Computed values

| compound | space group | case | method | remark | result | lab value |
|---|---|---|---|---|---|---|
| Ca2ZrSnPN3 | Pm, no. 6 | - | GAM | - | density of states within about 0.4 eV of the Fermi level 0.051 states/eV per atom; energy of mixing from Ca2ZrSnN4 and Ca2ZrSnP4 in the P2/m structure 103.9 meV/atom | - |
| Mo2WPt6Cu2Ni | Amm2, no. 38 | - | DFT-r2SCAN | - | density of states within about 0.4 eV of the Fermi level 0.777 states/eV per atom; energy of mixing from Mo2WPt6Cu3 and Mo2WPt6Ni3 in the Cmmm structure 6.499 meV/atom | - |
| Ti3Ir | Fm-3m, no. 225 | - | DFT-r2SCAN | - | volume 15.4 Å³ per atom | Ti3Ir (Pm-3n): volume 15.64 Å³/atom (diffraction) |
| Au2Sn3 | P63/mmc, no. 194 | (0001) face, 19.7 Å film | DFT-r2SCAN | - | mean distance to the nearest neighbour 2.831 Å; distance between the film's outermost nuclei 18.15 Å; shortest distance between two atoms 2.763 Å | - |
| Bi5SbS2Te7 | Cm, no. 8 | sheet, 2 layers | DFT (LDA) | - | ionization potential 5.45 eV | - |
| SnS | P4/nmm | (001) surface, 5.7 Å film | DFT-HSE06 | - | computed band gap 1.85 eV | bulk SnS (orthorhombic, Pnma): band gap 1.07 eV (ceramic) |
| W3Se2Te4 | P3m1, no. 156 | In_W (site 2 of 3), 1 in 12 | DFT-PBEsol | doubtful | computed widest gap near the Fermi level 0.651 eV | - |
| VPt | P4/mmm, no. 123 | (110) face, 13.2 Å film | MACE-MPA-0 (machine-learned potential) | - | surface energy 2.45 J/m² | - |
| BaCaPb | Pnma, no. 62 | (001) face, 9.6 Å film | DFT-PBEsol | - | surface energy 0.57 J/m² | - |
| Hf4NiGe4 | C2/m | Zr substituting for Hf (14-fold site), 1 in 12 | optB88-vdW | doubtful: it includes the strain energy of another functional's geometry | substitution energy -0.22 eV | - |
| VAu | P21/m | (100) surface, 5.5 Å film | PET-OMat-S (machine-learned potential) | - | surface energy 1.16 J/m² | - |
| Ti2ZnSb3 | P-4m2 | neutral Sb vacancy (5-fold site), 24-atom cell, from the pure elements | DFT-r2SCAN | - | formation energy 2.36 eV | - |
| Cu4Ag4Al | Cm, no. 8 | - | DFT-r2SCAN | - | mean distance from Cu to its 12 nearest neighbours 2.723 Å | - |
| Sr5As3 | P63/mcm, no. 193 | Ge_As, 1 in 12 | BEEF-vdW | doubtful: it includes the strain energy of another functional's geometry | substitution energy 1.44 eV | - |
| fcc Ag | - | (311) face, 15.9 Å film | SCC-DFTB (tight binding) | - | surface energy 1.25 J/m² | Ag (Fm-3m): mean surface energy 1.086 J/m² |
| Ta4Pt5Ge5 | P1, no. 1 | Sn_Ge (9-fold site), 1 in 10 | DFT-HSE06 | - | computed widest gap near the Fermi level 1.625 eV; computed gap between filled and empty levels 1.625 eV | - |